SevenNet-0 (machine-learned potential) predicts that cubic K2SnBr6 (space group Fm-3m) has a cell volume per atom of 35.2 Å3/atom. HSE06@PBE gives monoclinic Al$_{4}$NPAs$_{2}$ (space group Cm) ((001) biaxial strain, ε = +1.5%) (remark: doubtful: the gap is so narrow that the bands may be crossed or inverted) a calculated E$_{g}$ (direct) of 0.064 eV. GGA-PBE predicts that orthorhombic V$_{2}$S$_{5}$ (space group Pmmn) has a cell volume per atom of 28.5 Å3/atom. GFN1-xTB (tight binding) gives monoclinic NbPtSe$_{4}$ (space group P2/m) (at a pressure of 6 GPa) (remark: doubtful: it relaxed to a cell whose proportions differ from the given one's by over 8%) a cell volume per atom of 16.8 Å3/atom. PBE+D3(BJ) gives rhombohedral BiSbTe$_{3}$ (space group R3m) (+2.25% shear, axes [11-20] and [1-100]) an average nearest-neighbor distance of 3.052 angstrom, a shortest Sb nearest-neighbour distance of 2.999 angstrom and a longest Sb bond length in the first coordination shell of 3.169 angstrom. PET-OMat-S (machine-learned potential) gives tetragonal CdMnO$_{3}$ (space group I4/mcm) a frequency of the lowest Γ-point optical mode (negative values denote imaginary frequencies) of -179.3 cm^-1. GGA-PBE predicts that Ta2W2Mo (space group I4mm) (+3% biaxial strain in the (001) plane) has a calculated band-gap energy of 0.00 eV. PET-OMat-S (machine-learned potential) gives alpha-LiGaO2 (space group R-3m) (-1.5% uniaxial strain along [0001]) (remark: without LO-TO splitting) a highest Γ-point phonon frequency of 560 cm^-1. r²SCAN+rVV10 predicts that orthorhombic MnFeNi$_{6}$ (space group Cmmm) ((001) in-plane biaxial strain of +3%, no out-of-plane cell relaxation) has a net spin moment of 1.37 Bohr magnetons per atom. As measured, unstrained ZnS (4-layer polytype, P63mc) has a volume of 19.81 Å³/atom (diffraction). LDA predicts that 4H-ZnS ((0001) biaxial strain, ε = +1.6%) has a cell volume per atom of 19.1 Å3/atom. As measured, IrSn2 (Fm-3m) at ambient pressure has a volume of 21.22 Å³/atom (diffraction). LDA predicts that cubic IrSn$_{2}$ (space group Fm-3m) (at a pressure of 3 GPa) has a cell volume per atom of 20.5 Å3/atom. GGA-PBE predicts that double perovskite Cs$_{2}$NaInCl$_{6}$ has a static dielectric constant ε$_{0}$ of 9.3.